Simulation summary

BaC6Te (space group R3c)
functional: r2SCAN
ε∞: 4.64
minimum optical phonon frequency at q = 0: 71 1/cm
max. Gamma-point phonon frequency (incl. LO/TO splitting): 1991 1/cm
mean polar phonon frequency: 124 1/cm

tetragonal tin monophosphide
functional: anisotropic Eliashberg theory in r²SCAN
anisotropic Eliashberg Tc (r2SCAN): 0.2 K
observed: SnP (Fm-3m): superconducting temperature 2.8 K